DFT results

Task: estimate the PBE result for orthorhombic HfZrTaNb$_2$N$_5$ (No. 44).
Answer: volume 11.2 Å³ per atom

Task: estimate the HSE03 result for a 2D sheet of ZrSnS$_2$Se$_2$.
Answer: calculated band gap 0.17 eV

Task: estimate the MACE-MPA-0 (machine-learned potential) result for monoclinic Si$_3$Se$_2$O$_4$ (No. 5).
Answer: lowest optical phonon at the zone centre (negative if imaginary) 23.01 cm⁻¹

Q: What does HSE06@PBE give for cubic tin(IV) sulfide (SnS$_2$) (No. 227)?
A: The calculated smallest direct gap is 2.104 eV.
Experimentally, SnS2 (P-3m1) has a smallest direct gap of 2.88 eV (optical measurement).

Q: What does non-SCC DFTB (tight binding) give for lonsdaleite (C) (P63/mmc) (-0.8% biaxial strain in the (0001) plane)?
A: The hole mass (harmonic mean over directions) is 0.586 m_e, the energy relative to the unstrained cell is 3.265 meV/atom and the mean in-plane stress, positive in tension is -11.72 GPa.
In the lab, unstrained C (diamond, Fd-3m) shows a hole mass of 0.75 m_e (300 K, density-of-states).

Q: What does PET-OMat-S (machine-learned potential) give for tetragonal MoOS (No. 129) (remark: without LO-TO splitting)?
A: The top optical phonon is 647 cm⁻¹.

Task: estimate the WC result for full-Heusler MnCo$_2$Ga.
Answer: net moment 1.02 μB per atom
Experimentally, MnCo2Ga (Fm-3m) has a saturation moment per atom of 1.012 μB (L21 full Heusler (Cu2MnAl type), magnetometry).

Q: What does PBE give for ZnCdSn2O6 (R3) (+2.4% uniaxial strain along [0001])?
A: The calculated smallest direct gap is 1.170 eV.

Task: estimate the r2SCAN result for a 2D sheet of TiPt$_2$S$_2$Se$_4$ (+2% uniaxial strain along the shortest lattice vector) (remark: doubtful).
Answer: ionization potential 5.94 eV

Task: estimate the PBEsol result for MgSiN2 (P3m1) (on the lattice of MgGeN2).
Answer: calculated smallest direct gap 1.033 eV
When MgSiN2 (Pna21) is measured, the smallest direct gap is 6.35 eV (film, optical transmittance).

Q: What does r²SCAN0 give for HgMnS2 (Cm)?
A: The calculated band gap is 2.69 eV.

Q: What does WC give for HfZr2SiO8 (Cm)?
A: The energy of formation is -3.27 eV per atom.

Q: What does PBE give for monoclinic ordered W$_{0.75}$Mo$_{0.25}$Si$_2$ (No. 10)?
A: The volume is 13.7 Å³ per atom.

Q: What does HSE06@PBE give for monoclinic ordered Sn$_{0.125}$Si$_{0.875}$ (No. 6) (-1% (001) biaxial strain)?
A: The calculated smallest direct gap is 0.793 eV.

Q: What does PBE0@PBE give for orthorhombic hafnium dioxide (HfO$_2$) (No. 29)?
A: The calculated smallest direct gap is 7.283 eV.
In experiments on HfO2 (phase not stated), the smallest direct gap is 5.9 eV.

Q: What does PBEsol give for cubic Ca$_2$ZrHfO$_6$ (No. 225)?
A: The volume is 13.6 Å³ per atom.